Simulation summary

In the lab, unstrained Si3N4 (P63/m) shows a highest zone-centre phonon of 1047 cm⁻¹ (Raman). Calculations on β-Si3N4 (P63/m) (+1.12% shear strain between [0001] and [1-100]) with DFT-PBEsol (remark: without LO-TO splitting) yield a highest-frequency Γ mode without LO–TO splitting of 1040 cm⁻¹.
With MACE-MPA-0 (machine-learned potential), we obtain for V2MoMn (#216) (remark: without LO-TO splitting) a highest-frequency Γ mode without LO–TO splitting of 270 cm⁻¹.
In the lab, H2 (P63/mmc) at ambient pressure shows a highest zone-centre phonon of 4150 cm⁻¹ (coherent Raman spectroscopy of the Q1(0) vibron). With r2SCAN+D3(BJ), we obtain for hydrogen (#139) (at a pressure of 3 GPa) (remark: without LO-TO splitting) a highest-frequency Γ mode without LO–TO splitting of 4414 cm⁻¹.
With PET-OMat-S (machine-learned potential), we obtain for CaPtCuSi2 (#119) (remark: without LO-TO splitting) a highest-frequency Γ mode without LO–TO splitting of 392 cm⁻¹.
With DFT-r2SCAN, we obtain for Hf3ZrO8 (#12) (remark: without LO-TO splitting) a highest-frequency Γ mode without LO–TO splitting of 795 cm⁻¹.
With DFT-r2SCAN, we obtain for SrMgAu2In2 (#164) (remark: without LO-TO splitting) a highest-frequency Γ mode without LO–TO splitting of 189 cm⁻¹.
With PET-OMat-S (machine-learned potential), we obtain for ScZrRuCo (#216) (remark: without LO-TO splitting) a highest-frequency Γ mode without LO–TO splitting of 250 cm⁻¹.
Calculations on Ti6Al3C2N (Cm) with DFT-HSE06 (remark: without LO-TO splitting) yield a highest-frequency Γ mode without LO–TO splitting of 707 cm⁻¹.
With HSE06+D3(BJ), we obtain for SrCdAsI (#166) (remark: without LO-TO splitting) a highest-frequency Γ mode without LO–TO splitting of 192 cm⁻¹.
With PET-OMat-S (machine-learned potential), we obtain for MgZn3Ge4As8 (#1) (cell parameters taken from MgZn3Si4As8) (remark: without LO-TO splitting) a highest-frequency Γ mode without LO–TO splitting of 327 cm⁻¹.
With DFT-PBEsol, we obtain for In3Ga2P2Sb3 (R3m) (+1% uniaxial strain along [0001], other dimensions held) (remark: without LO-TO splitting) a highest-frequency Γ mode without LO–TO splitting of 306 cm⁻¹.
Calculations on TaV2C2 (Immm) with DFT-HSE06 (remark: without LO-TO splitting) yield a highest-frequency Γ mode without LO–TO splitting of 743 cm⁻¹.
Calculations on TaPt (#129) (ε_biax = +3% in the (100) plane, all other strains zero) with DFT-HSE06 (remark: without LO-TO splitting) yield a highest-frequency Γ mode without LO–TO splitting of 175 cm⁻¹.
With DFT-PBEsol, we obtain for LuAl (#221) (uniaxial strain ∥ [001]: +1.6%, transverse dimensions constant) (remark: without LO-TO splitting) a highest-frequency Γ mode without LO–TO splitting of 234 cm⁻¹.
Calculations on B2NP (#31) with PET-MAD-S 1.6+D3(BJ) (machine-learned potential) (remark: without LO-TO splitting) yield a highest-frequency Γ mode without LO–TO splitting of 1035 cm⁻¹.
With DFT-PBEsol, we obtain for TiNbVBi (#139) (-0.5% biaxial strain parallel to (100)) (remark: without LO-TO splitting) a highest-frequency Γ mode without LO–TO splitting of 255 cm⁻¹.